Calculated properties

| Formula | Space group | System | Theory | Remark | Result | observed |
|---|---|---|---|---|---|---|
| cubic LiZr₃Ga₂N | Fd3̄m, #227 | - | DFT (r2SCAN) | - | shear modulus of elasticity 81 GPa; Young's modulus (Y) 198 GPa | - |
| orthorhombic Hf₄SiN₂ | Cmcm, #63 | (0 2 3) facet | DFT (r2SCAN) | - | work function Φ 3.52 eV | - |
| hexagonal Sc₂CSe | P6₃/mmc, #194 | - | DFT (r2SCAN) | - | shear modulus of elasticity 88 GPa; Young's modulus (Y) 213 GPa | - |
| trigonal K₂Sc₆S₉ | P3̄1m, #162 | - | DFT (r2SCAN) | - | B_0 52 GPa | - |
| rhombohedral Y₃HfN₄ | R3̄m, #166 | (011̄5) facet | DFT (r2SCAN) | - | surface energy per unit area 1.62 J m⁻² | - |
| Na2GeO3 | P31 | - | DFT-PBEsol | - | mass density 3.27 g/cc; ΔE vs. competing phases 58 meV/atom | Na2GeO3 (orthorhombic, Cmc21): density 3.31 g/cm³ |
| As2Se3 | Cc | - | r2SCAN+D4 | - | net magnetic moment μ 0.00 μB per atom | - |
| Li2ZnFe2(AsO3)2(OH)2 | C2/m | - | r2SCAN+U | - | mass density 3.82 g/cc | - |
| monoclinic Ge₃W₂MoO₁₂ | C2/m, #12 | - | r2SCAN+rVV10 | - | V/N 10.1 Å3/atom | - |
| rhombohedral Cs₄NaSnWO₃F₉ | R3m, #160 | - | derived from HSE06, and from the study of self-trapping (r2SCAN, with the carrier's self-interaction removed), with any spin-orbit correction | - | theoretical band gap (including any spin-orbit correction) minus the self-trapped electron level depth 1.46 eV | - |
| hexagonal Y₃Zr₂Sn₃ | P6₃/mcm, #193 | (0001) facet | RPBE | on (0001), next to Zr | E_a(CH₄(g) dissociative adsorption, RPBE) 0.68 eV; RPBE energy of the CH₄ dissociation transition state relative to the gas-phase molecule and clean surface 0.68 eV | - |
| AgMgBeAlTe4 | P3m1 | - | r2SCAN+rVV10 | - | mass density 5.10 g/cc; ΔE vs. competing phases 174 meV/atom; cohesive energy of the solid 3.23 eV/atom | - |
| monoclinic CsInB₂N₂ | C2, #5 | - | r2SCAN+rVV10 | - | V/N 22.6 Å3/atom | - |
| rhombohedral Pt₂BP₇F₂₄ | R3m, #160 | (112̄0) facet | r2SCAN+rVV10 | - | ionization potential 6.95 eV | - |
| orthorhombic La₃N₂ | Fddd, #70 | - | r2SCAN+rVV10 | - | V/N 22.3 Å3/atom | - |
| MgHgTe2 | P-4m2 | - | r2SCAN+rVV10 | - | theoretical energy band gap 1.02 eV | - |
| KCuZnTiSe3S | P1 | - | DFT (r2SCAN) | - | mass density 3.63 g/cc; ΔE vs. competing phases 43 meV/atom; cohesive energy of the solid 3.76 eV/atom | - |
| orthorhombic Ni₈N | Pmma, #51 | - | DFT (r2SCAN) | the magnetic order is undecided | max. atomic moment 0.85 μB; magnetisation μ_0M 0.00 T; magnitude of the spin polarization at the Fermi level 0.00 %; energy change from FM to the most stable non-FM ordering 0.0 meV per magnetic atom | - |
| rhombohedral Ba₃NiO₄ | R3̄, #148 | - | r2SCAN+U+rVV10 | - | degree of elongation of the equilibrium particle shape 1; equilibrium morphology flatness 1.2; Wulff area fraction of the main facet family 21 %; mean surface energy of the equilibrium morphology 0.86 J m⁻²; formation energy at a particle size of 5 nm -2.293 eV/atom; equilibrium morphology sphericity 0.95 | - |
| LiMg6V6O13 | R-3 | - | DFT (r2SCAN) | - | net magnetic moment μ 0.00 μB per atom | - |
| tetragonal TiPt₆Sn | P4/mmm, #123 | - | DFT (r2SCAN) | - | theoretical energy band gap 0.00 eV | - |
| HfGe2O6 | P42/mnm | - | DFT (r2SCAN) | - | optical permittivity ε_opt 4.25; lowest zone-center optical phonon frequency 73 cm⁻¹; frequency of the highest optical mode at the Γ point (LO–TO splitting included) 853 cm⁻¹ | - |
| tetragonal lead titanate | P4mm, #99 | - | DFT (r2SCAN) | - | mass density 7.61 g/cc; ΔE vs. competing phases -29 meV/atom; cohesive energy of the solid 5.73 eV/atom | density 7.9 g/cm³ (single crystal) |
| A15 iron | - | double counting: fixed, kelvin: 600 | r2SCAN+DMFT at 600 K with a fixed double counting, paramagnetic | - | energy gap from paramagnetic DMFT 0.0 eV; largest screened local moment along one axis from paramagnetic DMFT 1.63 μB; highest DMFT-calculated instantaneous local moment along the quantization axis 2.31 μB | Fe (Im-3m): band gap 0 eV (a metal, no gap) |
| monoclinic Mg₂Cr₈Ir₄Pd₉Ag | Pm, #6 | - | DFT (r2SCAN) | - | max. atomic moment 3.12 μB; magnetisation μ_0M 0.00 T; magnitude of the spin polarization at the Fermi level 0.00 %; energy change from FM to the most stable non-FM ordering -264 meV per magnetic atom | - |
| rhombohedral RhAg₁₂Au₇Zn₈ | R3m, #160 | - | DFT (r2SCAN) | - | B_0 116 GPa | - |
| orthorhombic BaTb₂S₄ | Pnma, #62 | - | DFT (r2SCAN) | - | enthalpy of formation -2.49 eV/atom | - |
| ZnPtSe2 | P42/mmc | - | r2SCAN+rVV10 | - | B_0 89 GPa | - |
| tetragonal Ta₂₈HgTe₄Se₄ | P4̄2m, #111 | - | r2SCAN+rVV10 | - | mean surface energy of the equilibrium morphology 0.41 J m⁻²; Wulff area fraction of the main facet family 85 %; equilibrium morphology flatness 10.77; degree of elongation of the equilibrium particle shape 1; equilibrium morphology sphericity 0.42 | - |
| hexagonal KScTe₂ | P6₃/mmc, #194 | - | the study of doping limits (r2SCAN, against HSE06's band edges) | - | n-type pinning energy below the CBM -0.59 eV; p-type pinning level E_pin − E_VBM -0.69 eV | - |
| rhombohedral SnONH | R3m, #160 | - | the RPA on parting layers (on PBEsol's orbitals, with r2SCAN+rVV10's spacing and relaxation) | - | exfoliation energy in the random phase approximation 43.3 meV/Å^2 | - |
| Y7Ni22 | Fm-3m | - | DFT (r2SCAN) | - | mass density 7.62 g/cc; ΔE vs. competing phases 46 meV/atom; cohesive energy of the solid 4.82 eV/atom; N(E_F) 0.54 per eV per atom | - |